Y2TaNbO8 in No. 3
functional: HSE06
computed band gap: 5.1 eV

AgPdAl2(110) surface in No. 225, 11.1 Å thick film
functional: LDA
computed band gap: 0.0 eV

SnSi5N8 in No. 6
functional: HSE06@PBE
computed band gap: 4.5 eV

AuCuSn2(001) surface in No. 58, 8.7 Å thick film
functional: PBEsol
computed band gap: 0.0 eV

MnFe2Co(010) surface in No. 44, 8.1 Å thick film
functional: PBE
computed band gap: 0.0 eV

3R-tungsten disulphide
functional: PBE+D3(BJ)
computed band gap: 0.9 eV
measured: optical gap = 2.07 eV (3R)

α-quartz silicon dioxide(0001) surface, 7.4 Å thick film
functional: PBEsol
computed band gap: 3.5 eV
measured: bulk SiO2 (quartz, P3121): band gap = 9.0 eV (approximate)

hcp titanium(11-20) surface, 8.8 Å thick film
functional: PBE
computed band gap: 0.0 eV
measured: bulk Ti (P63/mmc): band gap = 0 eV (a metal, no gap)

KMgBi(100) surface in No. 129, 9.7 Å thick film
functional: HSE06@PBE
computed band gap: 1.0 eV
measured: bulk KMgBi (P4/nmm): band gap = 0.02 eV (single crystal, 5.2 K, scanning tunnelling spectroscopy)

In2AlP3(100) surface in No. 119, 6.1 Å thick film
functional: LDA
computed band gap: 0.4 eV

Ta3V2C5(001) surface in No. 71, 15.3 Å thick film
functional: PBE
computed band gap: 0.0 eV

AlBN2 in Pmc21, (010) surface, 5.0 Å film
functional: HSE06@PBE
computed band gap: 3.1 eV